Calculated properties

- InN (F-43m): DFT (PBEsol) unit cell dimension a 4.989 angstrom, theoretical density 6.891 g/cc, mean nearest-neighbour (NN) spacing 2.160 angstrom, shortest interatomic distance 2.160 angstrom; vs expt.: a = 4.98 Å (cubic, 300 K), density 6.97 g/cm³ (cubic, X-ray)
- ordered Zr<sub>0.25</sub>Ti<sub>0.75</sub>Si<sub>2</sub> (Cm, No. 8), Nb substituting for Ti (Nb<sub>Ti</sub>) (site 2 of 2), site fraction 1/6: DFT (PBEsol) substitution energy E<sub>sub</sub> 0.47 eV
- Sb<sub>2</sub>SnTe<sub>4</sub> (R-3m, No. 166), 2D form, number of layers: 1: DFT-LDA theoretical E<sub>gap</sub> 0.58 eV
- alpha-PbO2-type O<sub>2</sub>Sn: DFT (PBE) theoretical E<sub>gap</sub> 1.09 eV; vs expt.: O2Sn (Pbcn): band gap 3.74 eV (film, optical transmission)
- fcc Ir, neutral vacancy (V<sub>Ir</sub>), vs. pure elements, 27 atoms/cell: DFT (PBEsol) (remark: doubtful) energy of formation 2.37 eV; vs expt.: Ir (Fm-3m): vacancy formation energy 1.97 eV
- AsBiGa<sub>2</sub> (R3m, No. 160), (11-20) slab, 4.2-Å-thick slab: DFT-LDA electron affinity 3.93 eV
- HfN<sub>3</sub>Ti<sub>2</sub> (I4/mmm, No. 139): DFT (PBEsol) formation enthalpy -1.94 eV per atom
- S<sub>3</sub>SeSnTa (Pm, No. 6): PBE+D3(BJ) mean interlayer distance 5.764 angstrom
- ordered In<sub>0.4</sub>Ga<sub>0.2</sub>Al<sub>0.4</sub>P (R3m, No. 160), (11-20) slab, 6.0-Å-thick slab: SevenNet-0 (machine-learned potential) surface energy 0.63 J/m²
- Nb<sub>2</sub>OSi (C2, No. 5): DFT (PBEsol) mean density of states in a window of roughly ±0.4 eV centred on E<sub>F</sub> 0.441 states/eV per atom, Voigt–Reuss–Hill shear modulus 80.98 GPa, aggregate Young's modulus Y (VRH) 214.9 GPa
- MoTe<sub>4</sub>Ti (Pmn2<sub>1</sub>, No. 31), 2D form, 2-layer-thick film: rev-vdW-DF2 mean density of states in a window of roughly ±0.2 eV centred on E<sub>F</sub> 0.649 states/eV per atom
- Cs<sub>2</sub>Mn<sub>3</sub>S<sub>4</sub> (Ibam, No. 72): DFT (PBEsol) (remark: not the ground state) highest spin magnetic moment among all atomic sites 4.261 μB
- Al<sub>2</sub>CoNi (P2<sub>1</sub>, No. 4), (001) slab, 9.1-Å-thick slab: r2SCAN meta-GGA surface energy 2.71 J/m²
- PdNi3 (Pmmm): MACE-MPA-0 (machine-learned potential) K<sub>0</sub> 189 GPa
- CGePb<sub>2</sub> (P-4m2, No. 115): PBE+D3(BJ) mean density of states in a window of roughly ±0.4 eV centred on E<sub>F</sub> 0.360 states/eV per atom
- ordered Hf<sub>0.5</sub>Ti<sub>0.5</sub>SSe (P2/m, No. 10), 2D form, number of layers: 1: r2SCAN+D3(BJ) energy of cleavage 0.37 J/m²
- O<sub>3</sub>Pa<sub>2</sub>S (Pn-3m, No. 224): DFT (PBEsol) formation enthalpy -2.70 eV per atom
- BaCuO<sub>3</sub>Sr (Imm2, No. 44): DFT (PBE) formation enthalpy -2.13 eV per atom
- PbSSnTe (R3m, No. 160): DFT (PBEsol) (remark: without LO-TO splitting) top zone-centre optical mode 162 cm^-1
- epsilon-OTi, (10-10) slab, 16.0-Å-thick slab: DFT-LDA E<sub>vac</sub> − E<sub>F</sub> 3.61 eV; vs expt.: OTi (phase not stated): work function 4.7 eV (photoemission spectroscopy)
- SnTe<sub>4</sub>Ti (P3m1, No. 156), In substituting for Sn (In<sub>Sn</sub>), site fraction 1/4: r2SCAN+rVV10 mean density of states in a window of roughly ±0.4 eV centred on E<sub>F</sub> 0.500 states/eV per atom
- TaSSe (P63mc): PBE+D3(BJ) formation enthalpy -1.00 eV per atom
- InTe (P63/mmc), sheet, 3 layers: HSE06 hybrid DFT theoretical minimum vertical band gap 1.498 eV; vs expt.: InTe (P63/mmc): band gap 1.8 eV (film, 2 layers, scanning tunnelling spectroscopy)
- Ni<sub>3</sub>Sn<sub>4</sub> (C2/m, No. 12): DFT (PBE) mean density of states in a window of roughly ±0.2 eV centred on E<sub>F</sub> 0.441 states/eV per atom